Compound, Symmetry, System, Functional, Remark, Result, lab value
monoclinic MgO3Ti, C2/m, +2% biaxial strain in the (001) plane, PBE, -, computed band gap Eg 2.76 eV, unstrained MgO3Ti (R-3): band gap = 3.7 eV (298 K)
tetragonal GaO6Sr2Ta, P4/mbm, -, HSE06, doubtful: it includes the strain energy of another functional's geometry, energy per atom referenced to the I4/m atomic arrangement 28.04 meV per atom, -
trigonal Ga5InN6, P3m1, -1% biaxial strain in the (0001) plane, GFN1-xTB (tight binding), -, E(ε) − E(0) 1.699 meV per atom; half-trace of the in-plane stress tensor (compression negative) -2.042 GPa, -
rhombohedral As2PbSe2Te2, R-3m, -, PBE+rVV10L, doubtful: the gap is so narrow that the bands may be inverted, hole effective mass (harmonic mean over directions) 0.150 mₑ, -
Cu2CoSnS4, Fmm2, -, PBEsol, -, average volume per atom 18.7 Å³ per atom, Cu2CoSnS4 (I-42m): volume = 19.63 Å³/atom (diffraction)
tetragonal ordered AgAl0.5Ga0.5S2, I-4, -, WC, -, electron effective mass m* 0.18 mₑ, -
orthorhombic I6K4Pb, Pbam, on the lattice of Tl4PbI6, PBEsol, -, average nearest-neighbor distance 3.300 Å; mean K-site bond distance (CN = 9) 3.610 Å, -
trigonal Ge11Pb, P3m1, -, PBEsol, -, enthalpy of formation 0.09 eV per atom, -
monoclinic Ni7PtSi8, Cm, at 2.5 GPa, PBE, -, maximum distance from Si to its first-shell neighbors 2.792 Å; volume change -1.431 %, -
trigonal Hg3S5SeZn3, P3m1, +2% biaxial strain in the (0001) plane, HSE06, -, computed direct band gap 0.717 eV, -
trigonal ordered ZnS0.25Se0.5Te0.25, P3m1, +1.6% biaxial strain in the (0001) plane, revPBE, -, electron effective mass m* 0.12 mₑ, -
Ga2Al2AsSb3, R3m, -1.5% uniaxial strain along [0001], PBEsol, -, lowest zone-center optical phonon frequency (negative if imaginary) 35.85 cm⁻¹, -
trigonal C8Si7Zr, P3m1, -, r²SCAN, -, computed direct band gap 1.252 eV, -
Cr2Pt3P2, C2/c, -, PBE, -, enthalpy of formation -0.32 eV per atom, -
monoclinic CLi4O6Ti, C2, "-3% biaxial strain in the (001) plane, other dimensions held", r²SCAN, -, hole effective mass (harmonic mean over directions) 1.947 mₑ; E(ε) − E(0) 11.95 meV per atom; half-trace of the in-plane stress tensor (compression negative) -6.934 GPa, -
tetragonal Fe2MgY2, P4/mbm, -, PBE, -, total magnetic moment per atom 0.66 Bohr magnetons per atom, -
LaNi2Si2, I4/mmm, at 3 GPa, PBE, -, average volume per atom 16.0 Å³ per atom, -
monoclinic C2SiZr, Pm, -, PBEsol, -, calculated density 5.048 g/cm³; average nearest-neighbor distance 1.995 Å; unit-cell parameter a 5.531 Å; cell parameter along the b axis 3.212 Å; unit cell dimension c 13.29 Å; β (conventional cell) 93.09 deg, -
tetragonal ordered Ba0.5Ca0.5HfO3, I-42m, on the lattice of SrCaHf2O6, PBE, -, hole effective mass (harmonic mean over directions) 1.279 mₑ, -
hexagonal N2SSn2, P63/mmc, -, PBE, doubtful, average nearest-neighbor distance 2.288 Å; mean Sn-site bond distance (CN = 4) 2.202 Å, -
hexagonal ReS2Te2V, P-6m2, -, r2SCAN+rVV10, -, density of states N(E) averaged over approximately EF ± 0.2 eV 0.519 states/eV per atom, -
TaVO5, I4mm, on the lattice of TaNbO5, rSCAN, -, computed direct band gap 0.273 eV, -
fcc Cu, -, -, PBE, -, average volume per atom 11.9 Å³ per atom, volume = 11.81 Å³/atom (diffraction)
tetragonal NiP4Pb3, I-42m, +1% biaxial strain in the (100) plane, PBE, -, average volume per atom 26.3 Å³ per atom, -